Simulation summary

Q: What does revPBE give for wurtzite SZn ((0001)-plane biaxial strain: -2.4%)?
A: The V/N is 19.9 Å^3/atom.
When unstrained SZn (P63mc) is measured, the volume is 19.81 Å³/atom (diffraction).

Task: estimate the DFT (LDA) result for GeO₄Sn₃ (#8).
Answer: computed E_g (direct) 1.772 eV

Q: What does B3LYP give for K2NiF4-type O₄Sr₂Ti ((100)-plane biaxial strain: +0.75%)?
A: The computed bandgap energy is 3.78 eV.
Experimentally, unstrained O4Sr2Ti (I4/mmm) has a band gap of 3.25 eV (powder, photoelectrochemical photocurrent spectrum).

Task: estimate the DFT (LDA) result for GaAlO3 (R3c) (-0.5% biaxial strain in the (0001) plane).
Answer: strain perpendicular to the (0001) plane 0.332 %

Task: estimate the DFT-PBEsol result for CSiSnV (#156).
Answer: mass density 5.043 g/cm^3, average distance from each atom to its closest neighbor 2.070 Å, lattice parameter along the a axis 3.324 Å, lattice parameter c 7.217 Å and average V-site bond length (4 nearest neighbors) 2.597 Å

Q: What does DFT-PBEsol give for LuS (#186)?
A: The DOS within ~0.2 eV of E_F is 1.497 states/eV per atom, the mean Fermi speed is 2.020 10⁵ m/s and the energy relative to the rock-salt phase is 592.7 meV/atom.

Q: What does DFT-PBE give for layered hexagonal AlN (#194) (at 10 gigapascals)?
A: The computed E_g (direct) is 3.764 eV.
When AlN (F-43m) is measured, the smallest direct gap is 5.93 eV (film, spectroscopic ellipsometry).

Task: estimate the DFT-r2SCAN result for fluorite O₂Ti.
Answer: V/N 9.2 Å^3/atom
In experiments on O2Ti (P42/mnm), the volume is 10.40 Å³/atom (diffraction).

Q: What does DFT-PBEsol give for Sc₄SeTe₂ (#166) (biaxially strained by -3% in the (0001) plane, cell otherwise fixed)?
A: The DOS within ~0.2 eV of E_F is 0.923 states/eV per atom, the E_strain is 20.54 meV/atom and the average in-plane stress (σ_xx + σ_yy)/2 (tensile > 0) is -4.949 GPa.

Task: estimate the SCAN result for CaClH (#194).
Answer: formation energy -1.68 eV/atom
In experiments on CaClH (P4/nmm), the formation enthalpy is -504.2 kJ/mol, or -1.742 eV per atom (at 298 K).

Task: estimate the DFT-PBEsol result for GaSb (#119).
Answer: DOS within ~0.2 eV of E_F 0.390 states/eV per atom and mean Fermi speed 12.10 10⁵ m/s

Q: What does SevenNet-0 (machine-learned potential) give for B₂V (#194)?
A: The formation energy is -0.66 eV/atom.
Experimentally, B2V (P6/mmm) has a formation enthalpy of -212 kJ/mol (at 298 K, by solute-solvent drop calorimetry).

Task: estimate the DFT (LDA) result for CoGePdSi (#6).
Answer: formation energy -0.55 eV/atom

Task: estimate the PBE+D3(BJ) result for zincblende AlAs (#216) (at 4 gigapascals).
Answer: ε_∞ (isotropic average) 9.146
In experiments on AlAs (zincblende, F-43m) at ambient pressure, the electronic permittivity is 8.16.

Q: What does DFT-PBEsol give for AsLu₂O₈P (#119) ((100)-plane biaxial strain: +1.6%)?
A: The V/N is 12.1 Å^3/atom.

Task: estimate the HSE06@PBE result for a two-dimensional (2D) nanosheet of SSe₃W₂ (in-plane strain: +1%, biaxial).
Answer: E_vac − E_CBM 3.46 eV